Computed values

Task: estimate the r2SCAN result for Sc5GaN6 (space group P-6m2).
Answer: calculated bandgap energy 1.4 eV

Task: estimate the PBEsol result for GaRhLi$_2$O$_4$ (space group P-3m1).
Answer: calculated bandgap energy 0.5 eV

When unstrained Ta2O5 (phase not stated) is measured, the band gap is 4.0 eV.
Q: What does SCAN give for Ta$_2$O$_5$ (space group Pmm2) (+2.25% shear strain between [001] and [100])?
A: The calculated bandgap energy is 2.5 eV.

Task: estimate the PBEsol result for BiLi$_3$ (space group Fm-3m) (on the lattice of Li3Zn).
Answer: calculated bandgap energy 0.5 eV

Task: estimate the HSEsol result for Al$_2$MnTe$_4$ (space group I-42m) (+3.6% shear strain between [001] and [100]).
Answer: calculated bandgap energy 1.9 eV

Q: What does LDA give for YAl7N8 (space group Cmmm)?
A: The calculated bandgap energy is 3.2 eV.

Q: What does HSE06@PBE give for Rb2PNO6 (space group Pm)?
A: The calculated bandgap energy is 5.1 eV.

Experimentally, WC (P-6m2) has a band gap of 0 eV (a metal, no gap).
Q: What does revPBE give for WC (space group P6$_3$mc)?
A: The calculated bandgap energy is 0.0 eV.

Q: What does GW (G₀W₀@LDA) give for rhombohedral CsGeCl$_3$ (+1.5% uniaxial strain along [1-100], other dimensions held)?
A: The calculated bandgap energy is 3.8 eV.

Q: What does r2SCAN give for SrVN2 (space group P4/nmm) (at 20 GPa)?
A: The calculated bandgap energy is 0.0 eV.

Q: What does HSE06@PBE give for ZnPtO$_2$ (space group P4/nmm) (-1.5% biaxial strain in the (001) plane)?
A: The calculated bandgap energy is 2.3 eV.

Task: estimate the PBEsol result for Li2SiWO6 (space group P4/m).
Answer: calculated bandgap energy 1.7 eV

As measured, unstrained CsCl (CsCl type, Pm-3m) has a band gap of 8.3 eV (mostly low-temperature values).
Task: estimate the HSE06@PBE result for CsCl (space group Pm-3m) (on the lattice of CsBr).
Answer: calculated bandgap energy 5.8 eV

Q: What does PBEsol give for TlNaO$_2$ (space group R-3m)?
A: The calculated bandgap energy is 0.6 eV.

Task: estimate the HSE06@PBE result for ordered Sn$_{0.5}$Si$_{0.5}$O$_2$ (space group F-43m).
Answer: calculated bandgap energy 4.7 eV

In experiments on K2PdC2 (P-3m1), the optical gap is 2.55 eV (at the absorption edge's inflection point, at an unstated temperature, by diffuse reflectance, on a powder).
Q: What does HSE06 give for K2PdC2 (space group P-3m1)?
A: The calculated bandgap energy is 2.2 eV.